Calculated properties

According to DFT (PBEsol), Sn2CuIn2 in C2/m (remark: doubtful) has a density of states within about 0.2 eV of the Fermi level of 0.378 states/eV per atom. At the DFT (PBEsol) level, KCrS2O8 in P-3 shows a net magnetic moment of 0.25 μB per atom. As measured, it has a saturation moment per atom of 0.25 μB (powder, 1.8 K, magnetisation against field). According to DFT (LDA), tetragonal TiZrN2H2 in P4mm has a computed band gap of 0.00 eV. According to DFT (PBEsol), rhombohedral Zn2SbMn3O8 in R-3m (remark: not the ground state) has a formation energy of -1.45 eV per atom. According to PET-OMat-S (machine-learned potential), tetragonal IrPtBaSi2 in I-4m2 has a formation energy of -0.78 eV per atom. According to GFN1-xTB (tight binding), trigonal WTiS2Se2 in P-3m1 (+0.5% equibiaxial strain in (0001)) (remark: doubtful: it relaxed to a cell whose proportions differ from the given one's by over 8%) has a density of states within about 0.4 eV of the Fermi level of 0.627 states/eV per atom, an energy relative to the unstrained cell of 0.558 meV/atom and a mean in-plane stress, positive in tension of 0.852 GPa. At the MACE-MPA-0 (machine-learned potential) level, hexagonal Ga5PtSc3 in P-62m shows a bulk modulus of 96 GPa. At the PET-OMAD-S (machine-learned potential) level, tetragonal CuSrGe3 in I4mm shows a bulk modulus of 67 GPa. According to DFT (PBEsol), hexagonal Ir2Si in P-62m has a computed band gap of 0.00 eV. According to DFT (LDA), monoclinic SnAlBa2P in P21/m has a formation energy of -0.83 eV per atom. According to BEEF-vdW, tetragonal RuNbN in P4/nmm has a bulk modulus of 270 GPa. According to hybrid DFT (HSE06), PuRh2 in Fd-3m has a net magnetic moment of 1.64 μB per atom. At the vdW-DF2 level, AgLi2IrH6 in P-3m1 (-0.5% biaxial strain in the (0001) plane) shows a computed band gap of 2.43 eV. At the r2SCAN-L level, CS2 in Cmce (remark: doubtful) shows a mean electron effective mass of 1.76 electron masses. At the DFT (r2SCAN) level, RbCd4P2Bi in R-3m shows a formation energy of -0.23 eV per atom. According to DFT (r2SCAN), orthorhombic Ga2In3P3Sb2 in Imm2 (in the In3Ga2As3Sb2 lattice) has a computed band gap of 0.00 eV.